Computed values

hybrid DFT (HSE06) predicts that CaYScHfO₆ in Pc has a net magnetic moment μ of 0.0 Bohr magnetons per atom. r2SCAN+rVV10 gives Na₄CuAgSb₂ in Pmma a net magnetic moment μ of 0.0 Bohr magnetons per atom. DFT (r2SCAN) gives MnAuHg in I4mm a net magnetic moment μ of 1.5 Bohr magnetons per atom. r2SCAN+U gives Mn₂Cr₅SbO₁₂ in P1̄ a net magnetic moment μ of 0.0 Bohr magnetons per atom. r2SCAN+rVV10 predicts that RaAg₂SiSe₄ in I222 has a net magnetic moment μ of 0.0 Bohr magnetons per atom. DFT-PBEsol gives La₃Lu₃MoSb₂ in P6̄2m a net magnetic moment μ of 0.0 Bohr magnetons per atom. DFT (r2SCAN) gives Ba₂PbTiO₆ in Pc a net magnetic moment μ of 0.0 Bohr magnetons per atom. r2SCAN+rVV10 gives NaLiAl₃SbTe₄ in Amm2 a net magnetic moment μ of 0.0 Bohr magnetons per atom. DFT (r2SCAN) gives Zr₅Si₄ in Pnma a net magnetic moment μ of 0.0 Bohr magnetons per atom. DFT (r2SCAN) predicts that Ti10NbV17S48 in C2/m (remark: the magnetic order is undecided) has a net magnetic moment μ of 0.4 Bohr magnetons per atom. DFT (r2SCAN) predicts that Zr₂W₃Re in P6₃/mmc has a net magnetic moment μ of 0.0 Bohr magnetons per atom. DFT (r2SCAN) predicts that NaAg₂Y₃F₁₂ in P3 has a net magnetic moment μ of 0.0 Bohr magnetons per atom. DFT (r2SCAN) gives Ag₃Ir₃O₁₁ in Pn3̄ a net magnetic moment μ of 0.0 Bohr magnetons per atom. r2SCAN+rVV10 predicts that In₂SeS₂ in Cm has a net magnetic moment μ of 0.0 Bohr magnetons per atom. DFT (r2SCAN) predicts that KNaNi₂Rh₂AlSi₃ in P4mm has a net magnetic moment μ of 0.0 Bohr magnetons per atom. r2SCAN+rVV10 gives Ta₁₇Se₃S₄ in P4mm a net magnetic moment μ of 0.0 Bohr magnetons per atom. DFT-PBEsol gives LiTa₂Ru₃ in P4/mmm a net magnetic moment μ of 0.0 Bohr magnetons per atom. In experiments on CeSi (orthorhombic FeB-type, Pnma), the saturation moment per atom is 0.875 μB (single crystal). DFT (r2SCAN) predicts that CeSi in Cmcm has a net magnetic moment μ of 0.0 Bohr magnetons per atom. r2SCAN+U predicts that Ni6VO8 in Fm-3m has a net magnetic moment μ of 0.1 Bohr magnetons per atom. DFT (r2SCAN) gives Sr₂TaO₄Cl in Pbcm a net magnetic moment μ of 0.0 Bohr magnetons per atom. DFT (r2SCAN) predicts that KSi₈As₃ in C2/m has a net magnetic moment μ of 0.0 Bohr magnetons per atom. hybrid DFT (HSE06) gives CsNb₃O₈ in P1̄ a net magnetic moment μ of 0.0 Bohr magnetons per atom. DFT (r2SCAN) gives Ni₅SnBi in Cmcm (remark: the magnetic order is undecided) a net magnetic moment μ of 0.2 Bohr magnetons per atom. DFT (r2SCAN) predicts that SrB₂O₂S₂ in C2/c has a net magnetic moment μ of 0.0 Bohr magnetons per atom.